Computed values

Task: estimate the DFT (PBEsol) result for ZrRuCo5Ge6 [Cmm2] (+1.5% biaxial strain in the (010) plane).
Answer: volume 13.4 Å³ per atom

Task: estimate the DFT (PBE) result for Tl2SbBi [P-4m2] (on the lattice of In2SbBi).
Answer: density of states within about 0.2 eV of the Fermi level 0.187 states/eV per atom and mean Fermi velocity 5.626 10⁵ m/s

Task: estimate the BLYP result for Sr₂GeCrO₆ [P3̄m1].
Answer: net magnetic moment 0.20 μB per atom

Task: estimate the DFT (PBE) result for TaInSr₂O₆ [P4/mmm] (remark: doubtful).
Answer: mean electron effective mass 0.46 electron masses

Task: estimate the CHGNet 0.3.0+D3(BJ) (machine-learned potential) result for Bi2Se3 [Pnma].
Answer: volume 26.2 Å³ per atom
Experimentally, it has a volume of 28.11 Å³/atom (diffraction).

Q: What does DFT (r2SCAN) give for TiZrBa₂O₆ [Fm3̄m] (+2% isotropic strain within the (001) plane)?
A: The lowest optical phonon at the zone centre (negative if imaginary) is -132.6 cm⁻¹.

Task: estimate the DFT (PBEsol) result for AlGa₅P₆ [Pm] (ε_biax = +3% in the (001) plane, all other strains zero).
Answer: hole mass (harmonic mean over directions) 0.212 m_e, energy relative to the unstrained cell 21.98 meV/atom and mean in-plane stress, positive in tension 5.588 GPa

Q: What does DFT (PBE) give for Sr2SeSO6 [Pm]?
A: The hole mass (harmonic mean over directions) is 2.721 m_e.

Task: estimate the GFN1-xTB (tight binding) result for Ga₅InN₆ [Cm] (+3% isotropic strain within the (001) plane).
Answer: volume 14.0 Å³ per atom

Q: What does DFT (PBEsol) give for ScLa₃C [Pm3̄m]?
A: The lowest optical phonon at the zone centre (negative if imaginary) is 47.66 cm⁻¹.

Task: estimate the HSEsol result for cubic NaCs₂SbCl₆.
Answer: calculated band gap 3.84 eV

Task: estimate the DFT (PBEsol) result for SnCa₃Se₄ [Pmmm] (remark: doubtful).
Answer: mean electron effective mass 0.15 electron masses

Q: What does PET-MAD-S 1.6 (machine-learned potential) give for Ga₂InP₃ [P3m1]?
A: The elastic constant C44 is 36.79 GPa, the Poisson's ratio (Hill average) is 0.260, the Vickers hardness (empirical estimate) is 6.275 GPa, the longitudinal speed of sound in a polycrystal is 5.421 km/s, the transverse speed of sound in a polycrystal is 3.087 km/s and the elastic Debye temperature is 364.4 K.

Task: estimate the SevenNet-l3i5 (machine-learned potential) result for NiPtCoCu [Pmmm].
Answer: bulk modulus 208 GPa

Q: What does PET-OMat-S (machine-learned potential) give for PdNiGeSi [Pm]?
A: The bulk modulus is 136 GPa.

Q: What does PET-OMat-S (machine-learned potential) give for a sheet of AsSbSeTe2 (on the lattice of ScSbSeTe2) (remark: without LO-TO splitting)?
A: The highest zone-center phonon frequency is 188 cm⁻¹.